Crystal, Symmetry, Case, Theory, Remark, Result, experiment
TiVO₄, Pmmm, -0.5% equibiaxial strain in (001), CHGNet 0.3.0 (machine-learned potential), -, "energy relative to the unstrained cell 0.655 meV/atom; mean in-plane stress, positive in tension -2.015 GPa", -
ZrSi5N8, Pm, -, vdW-DF-C09, -, hole mass (harmonic mean over directions) 1.151 m_e, -
LaSnAlTiO₆, F4̄3m, "+2% [111] uniaxial strain, lateral dimensions fixed", DFT (PBE), doubtful, hole mass (harmonic mean over directions) 1.005 m_e; energy relative to the unstrained cell -10.49 meV/atom, -
ordered AlP₀.₇₅As₀.₂₅, Amm2, -, GW (G0W0 from PBE), -, calculated band gap 2.07 eV, -
rock-salt ScN, Fm-3m, -, DFT (r2SCAN), -, Poisson's ratio (Hill average) 0.188; longitudinal speed of sound in a polycrystal 10.14 km/s; transverse speed of sound in a polycrystal 6.288 km/s; elastic Debye temperature 915.8 K, Debye temperature 721 K
Zn2CdO3, Cmc21, +3% biaxial strain in the (001) plane, DFT (PBE), -, volume 14.0 Å³/atom, -
HfPdSe₄, P2/m, -1.5% equibiaxial strain in (100), rev-vdW-DF2, -, lattice constant a 5.991 Å; lattice constant b 3.697 Å; lattice constant c 6.075 Å; density 7.418 g/cm³; mean distance to the nearest neighbour 2.584 Å; shortest distance from Pd to its first shell of neighbours 2.547 Å, -
rock-salt ZnO, -, -0.5% equibiaxial strain in (001), GW (G0W0 from PBE), -, calculated smallest direct gap 3.403 eV, unstrained ZnO (P63mc): band gap 3.34 eV
Al2NP, R3m, +1% uniaxial strain along [11-20], PBE0, -, calculated band gap 0.82 eV, -
SbPbPO₆, P312, in the unit cell of SbPbAsO₆, DFT (PBE), -, mean distance to the nearest neighbour 1.905 Å; mean distance from the P site to its 6 nearest neighbours 1.779 Å, -
NbWTe4, P-6m2, -, r2SCAN+rVV10, -, volume 26.5 Å³/atom, -
Li₂PtC₂, P3̄m1, +0.5% [112̄0] uniaxial strain, DFT (PBE), -, "density of states within about 0.2 eV of the Fermi level 0.022 states/eV per atom; energy relative to the unstrained cell 0.011 meV/atom; uniaxial stress, positive in tension 0.134 GPa", -
Co₂P, Fm3̄m, +2.25% equibiaxial strain in (001), DFT (r2SCAN), -, volume 11.5 Å³/atom, unstrained Co2P (Pnma): volume 10.92 Å³/atom (diffraction)
AlBNP, P6̄m2, -, r2SCAN+D3(BJ), -, lowest optical phonon at the zone centre (negative if imaginary) -67.27 cm⁻¹, -
ZrCl₂, Fm3̄m, -, DFT (PBEsol), -, volume 20.1 Å³/atom, ZrCl2 (R3m): volume 21.33 Å³/atom (diffraction)
ZrSiCSn, P3m1, -, DFT (PBE), -, volume 19.3 Å³/atom, -
Zn₆GaAl₃O₁₂, Cm, +1% [001] uniaxial strain, DFT (PBE), -, lattice constant a 28.00 Å; lattice constant b 3.146 Å; lattice constant c 5.535 Å; density 5.016 g/cm³; mean distance to the nearest neighbour 1.950 Å; shortest distance from Al to its first shell of neighbours 1.787 Å, -
löllingite-type RuAs₂, -, 16 GPa, MACE-MPA-0 (machine-learned potential), -, volume 15.8 Å³/atom, RuAs2 (Pnnm) at ambient pressure: volume 16.61 Å³/atom (diffraction)
ScAg₄, I4/m, 4 GPa, DFT (PBEsol), -, lattice constant a 6.452 Å; lattice constant c 3.993 Å; density 9.520 g/cm³; mean distance to the nearest neighbour 2.851 Å; shortest distance from Sc to its first shell of neighbours 2.857 Å; longest distance from Sc to its first shell of neighbours 2.885 Å, "ScAg4 (MoNi4 type (D1a), I4/m) at ambient pressure: a = 6.574, c = 4.069 Å (powder)"
GaS, P-6m2, -, PET-OMAD-S (machine-learned potential), doubtful: it includes the strain energy of another functional's geometry, formation energy -0.66 eV/atom, "GaS (P63/mmc): formation enthalpy -210 kJ/mol (298 K, thermochemical tables)"
CuTaS3, Pnma, +2.4% biaxial strain in the (001) plane, PW91, -, calculated smallest direct gap 0.558 eV, unstrained CuTaS3 (Pnma): band gap 1.24 eV (photoluminescence)
In2AlSbAs2, P3m1, +0.8% biaxial strain in the (0001) plane, PET-OMat-S+D3(BJ) (machine-learned potential), -, lowest optical phonon at the zone centre (negative if imaginary) 30.43 cm⁻¹, -
MoSeS, P3̄m1, -1.6% equibiaxial strain in (0001), rev-vdW-DF2, -, volume 18.7 Å³/atom, -
Tl2CdSe2O6, R-3m, -, revTPSS, -, hole mass (harmonic mean over directions) 1.485 m_e, -
CoNi₄Cu₅, P6̄m2, +1.5% equibiaxial strain in (0001), DFT (PBEsol), -, calculated band gap 0.00 eV, -
Ag₂CdSnTe₄, I4̄2m, 1 GPa, DFT (PBEsol), -, lattice constant a 6.365 Å; lattice constant c 12.69 Å; density 6.181 g/cm³; mean distance to the nearest neighbour 2.732 Å; mean distance from the Ag site to its 4 nearest neighbours 2.710 Å, -
Sn₄S₂SeTe, -, 2D form, DFT (PBE), -, hole mass (harmonic mean over directions) 0.259 m_e, -
Na₃AgS₂, Ibam, "+1% (001) biaxial strain, out-of-plane dimension fixed", DFT (PBEsol), -, electron effective mass 0.37 m_e, -
alpha-SnS, Pnma, -, PBE0, -, calculated band gap 2.22 eV, "band gap 1.11 eV (orthorhombic, single crystal, 77 K, indirect, optical absorption)"
Ta2MoN3, P-6, -, DFT (PBE), -, formation energy -0.81 eV/atom, -
Fe₃Pd₅, Pm, -, EAM (force field), -, shear modulus (Hill average) 54.16 GPa; Young's modulus (Hill average) 147.4 GPa; Poisson's ratio (Hill average) 0.360; longitudinal speed of sound in a polycrystal 4.840 km/s; transverse speed of sound in a polycrystal 2.260 km/s; elastic Debye temperature 316.6 K, -
AlB₇As₈, P6̄m2, -, PBE+D3(BJ), -, density 3.974 g/cm³; mean distance to the nearest neighbour 1.984 Å; lattice constant a 6.944 Å; lattice constant c 7.026 Å; mean distance from the As site to its first shell of neighbours 1.980 Å, -